First-principles data

[DFT-PBEsol] Y3BiO2S4 (Cm): volume = 19.4 Å³ per atom
[OFR2] RhCu2Ga (P4/mmm), +1% uniaxial strain along [110]: volume = 12.6 Å³ per atom
[HSEsol] ZnO (R3m, No. 160): volume = 11.6 Å³ per atom [measured: ZnO (P63mc): volume 11.90 Å³/atom (293 K, diffraction)]
[DFT (r2SCAN)] CaPbF6 (Fm-3m): volume = 20.0 Å³ per atom
[EAM (force field)] CoPtNi4 (P2/m, No. 10): volume = 11.3 Å³ per atom
[DFT-PBEsol] LiCu2Sb2 (I4/mmm, No. 139): volume = 20.5 Å³ per atom
[SevenNet-l3i5 (machine-learned potential)] ScCo2B2 (Fddd, No. 70) (remark: doubtful: it relaxed to a cell whose proportions differ from the given one's by over 8%): volume = 11.3 Å³ per atom
[DFT-PBEsol] CdTi2C (Cm, No. 8): volume = 14.6 Å³ per atom
[HSEsol] SrZn2AlSi (Imm2, No. 44): volume = 19.3 Å³ per atom
[DFT-PBEsol] MgZnSeS (P1): volume = 21.9 Å³ per atom
[DFT (LDA)] NaRhSSe (R3m): volume = 18.5 Å³ per atom
[hybrid DFT (HSE06)] Cr6PdPtN2 (Fm-3m, No. 225): volume = 10.9 Å³ per atom